Calculated properties

Calculations on Si7C5 (P31m) with DFT (PBEsol) yield a static dielectric constant κ of 12.5. With PET-OMAD-S (machine-learned potential), we obtain for WLuN3 (Ama2) a cell volume per atom of 13.9 Å3/atom. With r2SCAN meta-GGA, we obtain for SnGe3C2 (P3m1) (-1.6% biaxial strain in the (0001) plane) a cell volume per atom of 16.5 Å3/atom. With DD-RSH-CAM, we obtain for Zn4CdS2Te3 (R3m) a theoretical minimum direct energy gap of 1.688 eV. With DFT (PBEsol), we obtain for GaHg2AgO4 (I-42m) a ΔE_f of -0.68 eV/atom. With PET-MAD-S 1.6 (machine-learned potential), we obtain for BaPd2Au4 (I4/mmm) (remark: without LO-TO splitting) a highest-frequency Γ mode without LO–TO splitting of 184 cm^-1. Calculations on HfIrRhIn (I-4m2) with HSE06 hybrid DFT yield a theoretical E_g of 0.00 eV. With DFT-LDA, we obtain for MgCd2S2Te (Imm2) (remark: without LO-TO splitting) a highest-frequency Γ mode without LO–TO splitting of 357 cm^-1. With PET-OMAD-S (machine-learned potential), we obtain for MgCu2GeTe3Se (Cm) an incompressibility of 52 GPa. With v2-sregTM, we obtain for PbHgCu2S4 (I-42m) a theoretical E_g of 0.00 eV. With r2SCAN meta-GGA, we obtain for Lu4PbBaO8 (Amm2) (-3% biaxial strain in the (001) plane) a lowest zone-center optical phonon frequency (negative if imaginary) of 25.66 cm^-1, an average electronic part of the relative permittivity of 4.610 and an orientationally averaged refractive index in the long-wavelength limit of 2.147. Calculations on InGa3P2Bi2 (Pm) with r2SCAN meta-GGA yield a mass density of 6.212 g/cm3, a nearest-neighbor distance averaged over all atoms of 2.503 angstrom, a lattice parameter along the a axis of 6.884 angstrom, a lattice parameter b of 4.170 angstrom, a unit cell dimension c of 7.487 angstrom and a lattice parameter β (conventional cell) of 90.39 °. Calculations on Ga3AlP3As (Pm) with DFT (PBEsol) yield an incompressibility of 81 GPa. Calculations on MoSnS2Se2 (P3m1) with HSE06 hybrid DFT yield a theoretical E_g of 0.00 eV. With DFT (PBEsol), we obtain for Mg2YAs2 (P-3m1) (remark: without LO-TO splitting) a highest-frequency Γ mode without LO–TO splitting of 286 cm^-1. With TM, we obtain for chalcopyrite InAgS2 a cell volume per atom of 24.3 Å3/atom. Experimentally, InAgS2 (I-42d) has a volume of 24.16 Å³/atom (diffraction).